Simulation summary

Formula  Space group  Method  Result  experiment
wolframite-type magnesium wolframate  -  PBE  ρ 6.666 g/cm³; average nearest-neighbor distance ⟨dNN⟩ 1.894 Å; lattice parameter a 4.733 Å; lattice parameter b 5.752 Å; lattice parameter c 4.981 Å; conventional unit-cell parameter β 90.67 °  density 6.89 g/cm³, a = 4.689, b = 5.675, c = 4.928 Å (wolframite, powder x-ray diffraction, on the paper's own axes)
InLi7O4  C2/m  PBEsol  ρ 2.505 g/cm³; average nearest-neighbor distance ⟨dNN⟩ 1.859 Å; lattice parameter a 7.102 Å; lattice parameter b 5.900 Å; lattice parameter c 7.208 Å; conventional unit-cell parameter β 93.56 °  -
LaNiO3  R-3c  PBEsol  ρ 7.455 g/cm³; average nearest-neighbor distance ⟨dNN⟩ 2.021 Å; lattice parameter a 5.413 Å; lattice parameter c 12.94 Å; average distance from the La site to its 6 nearest neighbors 2.557 Å  density 7.219 g/cm³ (rhombohedral), a = 5.451, c = 13.138 Å (300 K, powder XRD)
Mo4S3Se3Te2  P3m1  rev-vdW-DF2  ρ 6.535 g/cm³; average nearest-neighbor distance ⟨dNN⟩ 2.524 Å; lattice parameter a 3.305 Å; average distance from the Mo site to its 6 nearest neighbors 2.543 Å  -
InGaAl2Se6  R3  PBEsol  ρ 5.437 g/cm³; average nearest-neighbor distance ⟨dNN⟩ 2.543 Å; lattice parameter a 6.541 Å; lattice parameter c 17.61 Å; mean radius of the first coordination shell around the selenium site 2.588 Å  -
FeCo3  Pm-3m  PBE  ρ 8.694 g/cm³; average nearest-neighbor distance ⟨dNN⟩ 2.505 Å; lattice parameter a 3.542 Å; shortest distance between cobalt and a neighbouring atom 2.505 Å  -
copper chromium diselenide (CuCrSe2)  R-3m  PBE  ρ 6.355 g/cm³; average nearest-neighbor distance ⟨dNN⟩ 2.598 Å; lattice parameter a 3.685 Å; lattice parameter c 18.23 Å; average distance from the Cu site to its 6 nearest neighbors 2.647 Å  -
Ca2LaNbO6  P4/mmm  PBE  ρ 4.228 g/cm³; average nearest-neighbor distance ⟨dNN⟩ 2.254 Å; lattice parameter a 4.317 Å; lattice parameter c 8.596 Å; average distance from the La site to its 6 nearest neighbors 2.240 Å  -
Sr2MnVO6  P4/mmm  PBEsol  ρ 5.706 g/cm³; average nearest-neighbor distance ⟨dNN⟩ 2.040 Å; lattice parameter a 3.822 Å; lattice parameter c 7.512 Å; average distance from the Sr site to its 12 nearest neighbors 2.688 Å  -
Pd2AgLi  Fm-3m  PBEsol  ρ 9.285 g/cm³; average nearest-neighbor distance ⟨dNN⟩ 2.670 Å; lattice parameter a 6.166 Å; average distance from the Li site to its 8 nearest neighbors 2.670 Å  -
NaAgO  F-43m  PBEsol  ρ 5.600 g/cm³; average nearest-neighbor distance ⟨dNN⟩ 2.418 Å; lattice parameter a 5.585 Å; shortest distance between silver and a neighbouring atom 2.418 Å  -
Sc7InN8  Cmmm  LDA  ρ 5.067 g/cm³; average nearest-neighbor distance ⟨dNN⟩ 2.203 Å; lattice parameter a 6.290 Å; lattice parameter b 17.87 Å; lattice parameter c 3.157 Å; average distance from the In site to its 6 nearest neighbors 2.284 Å  -